DFT results

Q: What does Boltzmann equation in r2SCAN, with N's mass set to 28 give for YNbN$_2$ (space group P6$_3$/mmc) (temperature: 300, mass of: N, mass: 28.0) (remark: without scattering by electrons)?
A: The average lattice thermal conductivity at 300 K (BTE, r2SCAN) with the atomic mass of one element changed is 37.10 W m⁻¹ K⁻¹, the largest principal value of the r2SCAN BTE lattice thermal conductivity tensor at 300 K with the mass of one element artificially altered is 39.07 W m⁻¹ K⁻¹, the lattice thermal conductivity along the least conductive direction at 300 K (BTE, r2SCAN, one element's atomic mass modified) is 33.16 W m⁻¹ K⁻¹, the κ$_{lat}$ anisotropy ratio (max/min) at 300 K from the r2SCAN phonon BTE with mass substitution on a single element is 1.18, the isotopically pure average lattice thermal conductivity at 300 K (r2SCAN, BTE, one element's mass changed) is 37.13 W m⁻¹ K⁻¹ and the a-axis lattice thermal conductivity κ$_{lat}$ at 300 K with mass substitution on one element (r2SCAN, phonon BTE) is 39.07 W m⁻¹ K⁻¹.

Task: estimate the HSE06 result for GeSiB$_2$As$_4$O$_{13}$ (space group P1).
Answer: electronic part of the relative permittivity (ε$_{el}$) 2.41, lowest optical phonon frequency at Γ 44 cm-1 and highest phonon frequency at Γ with the non-analytical term correction 1389 cm-1

Q: What does Boltzmann equation in r2SCAN+U, with Mg's mass set to 58.7 give for MgNiO$_2$ (space group R-3m) (temperature: 300, mass of: Mg, mass: 58.7)?
A: The average phonon linewidth-to-frequency ratio at 300 K from the r2SCAN+U Boltzmann transport equation with the mass of one element modified is 1.68 %, the coherence fraction κ$_C$/κ$_L$ at 300 K (r2SCAN+U, BTE, one element's mass changed) is 0.99 %, the proportion of heat-carrying phonon scattering caused by 4-phonon interactions at 300 K (Peierls-Boltzmann equation, r2SCAN with a Hubbard U correction, one element assigned a different mass) is 5.5 % and the mean free path above which phonons carry half of the heat at 300 K (Boltzmann transport equation, r²SCAN+U, altered mass for one element) is 75.3 nm.

Task: estimate the r2SCAN result for Mg$_{24}$Bi$_8$N$_7$ (space group Pm-3m).
Answer: E$_{form}$ -0.57 eV/atom

Q: What does r2SCAN with independent particles and G0W0's gap, at long wavelengths give for AlSbO$_4$ (space group P2/c)?
A: The zero-frequency birefringence at the independent-particle level is 0.040 and the independent-particle refractive index in the long-wavelength limit is 1.83.

Q: What does r2SCAN give for MgBe$_3$Se$_4$ (space group P-43m)?
A: The E$_{form}$ is -0.99 eV/atom.

Task: estimate the r2SCAN+U result for Mg$_4$NiO$_5$ (space group C2/m).
Answer: E$_{form}$ -2.69 eV/atom

Task: estimate the r2SCAN+rVV10 result for the Sn$_3$SbTe$_2$ (0 1 0) surface (space group Immm).
Answer: work function Φ 4.49 eV

Q: What does r2SCAN give for Ca$_2$MgHgS$_4$ (space group P-3m1)?
A: The mass per unit volume is 3.76 g/cm3, the E$_{hull}$ (compound itself excluded from the hull) is 90 meV atom⁻¹ and the cohesive energy per atom is 3.88 eV/atom.

Q: What does HSE06 give for MgZnGe2As4 (space group C2)?
A: The calculated band gap is 1.31 eV.

Task: estimate the r2SCAN+rVV10 result for NaLiSn2Br3Cl3 (space group R3).
Answer: volume 28.5 A^3/atom

Task: estimate the Boltzmann transport at a constant relaxation time (r2SCAN's bands fitted to HSE06's, with spin-orbit coupling) result for Ni$_3$Hf$_7$S$_{14}$ (space group P-3) (temperature: 300, bands: hse06).
Answer: thermopower of the undoped material at 300 K -334 μV K⁻¹

Task: estimate the r2SCAN result for Ba$_7$Bi$_8$O$_{24}$ (space group R32).
Answer: polarization-dependent reflectance difference (633 nm) 0 points, ⟨ε$_2$^inter⟩ (λ = 800–2500 nm) 1.9, average C$_{abs}$/V of a small sphere in water (λ = 700–1350 nm) 35.3 μm² per μm³ and average C$_{abs}$/V of a small sphere in water (λ = 400–700 nm) 8.5 μm² per μm³

Q: What does r2SCAN give for the LiBa$_2$GaP$_2$H$_2$ (1 1 3) surface (space group P-4m2) (remark: may be polar)?
A: The surface energy σ is 0.71 J m-2.

Q: What does r2SCAN give for HfTiO$_4$ (space group P2/c)?
A: The bulk modulus K is 167 GPa.
Measurements on HfTiO4 (columbite-type (alpha-PbO2), disordered cations, Pbcn) find a bulk modulus of 147 GPa (ceramic, 300 K, high-pressure x-ray diffraction).

Q: What does r2SCAN give for HfFe$_3$ (space group P6$_3$/mmc)?
A: The maximum magnetic moment on an individual atom is 2.64 Bohr magnetons, the saturation magnetization is 1.27 T, the abs(P(E$_F$)) is 2 % and the energy advantage of parallel spin alignment over the best alternative arrangement is 80 meV per magnetic atom.

Q: What does HSE06 give for wurtzite AlAs?
A: The calculated E$_g$^dir is 2.50 eV, the calculated fundamental gap including spin–orbit effects is 2.29 eV, the mass per unit volume is 3.69 g/cm3 and the E$_{hull}$ (compound itself excluded from the hull) is 6 meV atom⁻¹.
When AlAs (F-43m) is measured, the smallest direct gap is 3.13 eV (Gamma-Gamma), the band gap is 2.23 eV and the density is 3.79 g/cm³ (298 K).

Q: What does r2SCAN+rVV10 give for MnNbTe (space group F-43m)?
A: The calculated E$_g$^dir is 0.72 eV.

Task: estimate the r2SCAN result for the Pb$_2$GeTa$_4$O$_{13}$ (0 1 0) surface (space group P1).
Answer: surface energy σ 1.00 J m-2

Q: What does r2SCAN give for the Sc$_2$Os$_3$Ge (0001) surface (space group R-3m)?
A: The surface energy σ is 1.53 J m-2.

Task: estimate the AMSET without the carriers' screening of phonons (r2SCAN's bands fitted to HSE06's, with spin-orbit coupling) result for GeO (space group P2$_1$2$_1$2$_1$).
Answer: ratio of POP to total scattering rate for electrons in the pristine crystal at T = 900 K 92 %, AMSET n-type PF_best/PF_worst at 900 K and the optimal doping for the best axis 3.7, maximum n-type power factor along the best axis at 900 K (AMSET) 9.7 μW/(cm K²), electron conductivity σ$_n$ at 900 K (10¹⁹ electrons/cm³, AMSET) 19 S/cm and AMSET-calculated mobility at 900 K for an electron concentration of 10¹⁹ cm⁻³ 12 cm²/(V s)

Task: estimate the Boltzmann equation in PET-MAD, on a structure that the potential relaxed and DFT didn't result for BaLaY$_3$Ge$_3$O$_{13}$ (space group P6$_3$) (temperature: 300).
Answer: relative coherence contribution to the lattice thermal conductivity at 300 K (BTE, machine-learned potential) 50.27 %, 4ph share of the total scattering rate of heat-carrying phonons at 300 K (phonon BTE with an ML potential) 6.6 %, MFP below which phonons contribute 50% of κ$_{lat}$ at 300 K (ML potential, BTE) 3.6 nm, lattice contribution to the a-axis thermal conductivity at 300 K (MLFF + BTE) 0.93 W m⁻¹ K⁻¹, BTE-calculated LTC along the b axis at 300 K using a machine-learning force field (MLFF) 0.93 W m⁻¹ K⁻¹ and c-axis κ$_{lat}$ at 300 K from Boltzmann transport with a machine-learned force field 1.23 W m⁻¹ K⁻¹

Task: estimate the strained cells' stresses (r2SCAN) result for ThAl$_4$C$_4$ (space group I4/m) (temperature: 900, bands: hse06, carriers: electrons, doping: 19).
Answer: longitudinal (P-wave) modulus fed into AMSET 323 GPa

Q: What does r2SCAN give for MgMn$_4$S$_5$ (space group I4/mmm)?
A: The bulk modulus K is 83 GPa.